r²SCAN gives Sr₂Ca₄N₃Cl₃ [P3̄m1, trigonal] a volume of 20 Å³/atom. PBE, for the best-conducting or the mean polarisation gives CaInSn2 [P4/mmm] (wavelength: 633, thickness: 10) an energy of the lowest plasmon for the best-conducting or the mean polarisation of 12.26 eV. HSE06+D3 gives MoSeS [P63mc] a theoretical least direct gap of 2.19 eV, a density of 6.43 g/cm³ and an energy above competing phases of 15 meV/atom. HSE06 gives AgP₂ [P2₁/c, monoclinic] a volume of 19 Å³/atom. In the lab, it shows a volume of 18.76 Å³/atom (diffraction).